Calculated properties

Task: estimate the BLYP result for GaAlPBi (Pmm2).
Answer: formation energy -0.29 eV/atom

Task: estimate the PBEsol result for tetragonal Ga2InP2As (No. 119).
Answer: formation energy -0.29 eV/atom

Task: estimate the r2SCAN+SOC result for bcc rhodium metal.
Answer: DOS within ~0.2 eV of EF 1.534 states/eV per atom, largest local spin magnetic moment μ_spin 0.763 μ_B, highest atom-resolved orbital moment mL in absolute value 0.075 μ_B and E − E_fcc 326.4 meV per atom

Q: What does mBEEF give for rhombohedral Pb3SrS4 (No. 166) (under uniaxial strain of -0.5% in the [1-100] direction)?
A: The strain energy Es is 0.187 meV per atom and the σ (uniaxial, tension positive) is -0.347 GPa.

In the lab, LuPO4 (I41/amd) shows a refractive index of 1.855 (at 589 nm, along c).
Task: estimate the r²SCAN result for LuPO4 (P4/nbm).
Answer: one-third of the trace of the high-frequency dielectric tensor 3.485, n∞ (orientational average) 1.867 and double refraction (ne − no) -0.015

Q: What does MACE-MPA-0+D3(BJ) (machine-learned potential) give for cubic LiCsSeO4 (No. 216)?
A: The K0 is 31 GPa.

Task: estimate the SevenNet-0 (machine-learned potential) result for tetragonal GaMoZrHf (No. 99).
Answer: V/N 19.1 Å3/atom

Q: What does LDA give for trigonal Zr3SSe5 (No. 156) (remark: doubtful: it includes the strain energy of another functional's geometry)?
A: The formation energy is -1.38 eV/atom.

Experimentally, Zn3MgTe4 (alloy, F-43m) has a band gap of 2.4 eV (UV-vis-NIR transmittance).
Task: estimate the HSE06 result for trigonal Zn3MgTe4 (No. 156).
Answer: computed minimum direct energy gap 2.263 eV

Task: estimate the PBEsol result for trigonal Al3PAs2 (No. 156) (pressure: 1.5 GPa) (remark: without LO-TO splitting).
Answer: highest phonon wavenumber at q = 0 (without LO–TO splitting) 435 cm^-1

Task: estimate the HSE06 result for orthorhombic AgCuMg2Ba2 (No. 74).
Answer: V/N 32.2 Å3/atom

Q: What does PBE0 give for rhombohedral InYKCsCl6 (No. 146)?
A: The computed VBM–CBM gap is 5.08 eV.

Q: What does HSE06 give for cubic ZrRaO3 (No. 221)?
A: The computed VBM–CBM gap is 4.68 eV.

Task: estimate the r2SCAN+D3(BJ) result for CaSc2O4 (Fd-3m).
Answer: min. optical phonon freq. at Γ (imag. as negative) 157.2 cm^-1, one-third of the trace of the high-frequency dielectric tensor 3.785, n∞ (orientational average) 1.946 and double refraction (ne − no) 0.000

Q: What does BEEF-vdW give for tetragonal In5P4Sb (No. 119) (-3% biaxial (001) strain at constant perpendicular cell length) (remark: doubtful: the gap is so narrow that the bands may be crossed or inverted)?
A: The computed VBM–CBM gap is 0.04 eV.

Q: What does HSEsol give for tetragonal Pt5MgP (No. 123)?
A: The DOS within ~0.2 eV of EF is 0.309 states/eV per atom.

Task: estimate the r²SCAN result for tetragonal K2TeO4 (dipotassium tellurate) (No. 139).
Answer: min. optical phonon freq. at Γ (imag. as negative) 136.9 cm^-1, one-third of the trace of the high-frequency dielectric tensor 3.265, n∞ (orientational average) 1.807 and double refraction (ne − no) -0.130

Q: What does AM05 give for orthorhombic Pt2Mo (No. 71)?
A: The DOS within ~0.2 eV of EF is 0.607 states/eV per atom and the mean Fermi velocity ⟨vF⟩ is 5.365 10⁵ m/s.

Task: estimate the WC result for CoIn2 (P4/mmm).
Answer: DOS within ~0.2 eV of EF 0.685 states/eV per atom and mean Fermi velocity ⟨vF⟩ 4.774 10⁵ m/s

Q: What does LDA give for tetragonal Y2AsN (No. 123) (remark: without LO-TO splitting)?
A: The highest phonon wavenumber at q = 0 (without LO–TO splitting) is 302 cm^-1.

Measurements on Lu2S3 (corundum, R-3c) find a density of 6.26 g/cm³.
Task: estimate the r²SCAN result for rhombohedral Lu2S3 (lutetium(III) sulfide) (No. 148).
Answer: density ρ 6.040 g/cm^3, mean NN distance 2.643 Å, a-axis length 6.697 Å, c-axis lattice parameter 18.94 Å and Lu-site bond length averaged over the 6 nearest neighbours 2.686 Å

Task: estimate the WC result for tetragonal Ni2B (dinickel boride) (No. 140) (+2.4% strain along [001], no Poisson relaxation).
Answer: DOS within ~0.2 eV of EF 0.600 states/eV per atom

Task: estimate the r²SCAN result for CaMg3La2 (P4/mmm) (on the lattice of SrMg3La2).
Answer: mean NN distance 3.500 Å and Ca-site bond length averaged over the 14 nearest neighbours 3.762 Å

Task: estimate the PBEsol result for tetragonal Pt2Ti2Ca (No. 139) (remark: without LO-TO splitting).
Answer: highest phonon wavenumber at q = 0 (without LO–TO splitting) 302 cm^-1